DFT results

According to EV93, GaPO2S2 (P1) has a relative permittivity εr (electronic contribution, averaged over directions) of 3.570 and an isotropically averaged refractive index n(λ → ∞) of 1.889.

At the r2SCAN+SOC level, rhombohedral WV2C2 (No. 166) shows a volume of 10.7 A^3/atom.

At the optB88-vdW level, hexagonal barium bromide shows a formation energy from the elements of -2.65 eV atom⁻¹. In experiments on BaBr2 (Pnma), the formation enthalpy is -750 kJ/mol, or -2.6 eV/atom.

At the HSE06 level, tetragonal LuPt2Si2 (No. 139) (cell parameters taken from LuCr2Si2) (remark: without LO-TO splitting) shows an ω_max(Γ) of 461 1/cm.

According to HSE06, rutile tin dioxide (-0.8% [110] uniaxial strain) has an average strain perpendicular to the loading direction of 0.111 %.

According to r2SCAN, trigonal MgIr2Sn2 (No. 164) (+0.75% (11-20) biaxial strain) (remark: without LO-TO splitting) has an ω_max(Γ) of 299 1/cm.

According to HSE06, trigonal Ba3SrNb2O9 (No. 164) has a volume of 15.6 A^3/atom. As measured, Ba3SrNb2O9 (P63/mmc) has a volume of 16.33 Å³/atom (diffraction).

According to HSE06, tetragonal Mn4Al4Si3Ge (No. 107) has a net magnetization of 1.12 μ_B/atom.

At the PBEsol+SOC level, tetragonal Sr2Co2GaGe (No. 99) (cell parameters taken from Sr2Ir2GaGe) shows a net magnetization of 0.11 μ_B/atom.

At the LDA level, monoclinic MgZn2AsClI2 (No. 6) (remark: doubtful) shows a harmonic average of the effective mass of holes over crystal directions of 0.333 mₑ.

At the HSE06 level, rhombohedral CdCN2 (cadmium cyanamide) (No. 166) ((11-20) biaxial strain, ε∥ = +1.6%, ε⊥ = 0) shows a ⟨dNN⟩ of 1.524 Å, a shortest N–X distance (X in the first shell) of 1.229 Å and a d_max from N to its first coordination shell of 1.229 Å.

At the PBEsol level, tetragonal KLi2SbS4 (No. 121) shows a relative permittivity εr (electronic contribution, averaged over directions) of 4.720, an isotropically averaged refractive index n(λ → ∞) of 2.172 and a ne − no of -0.010.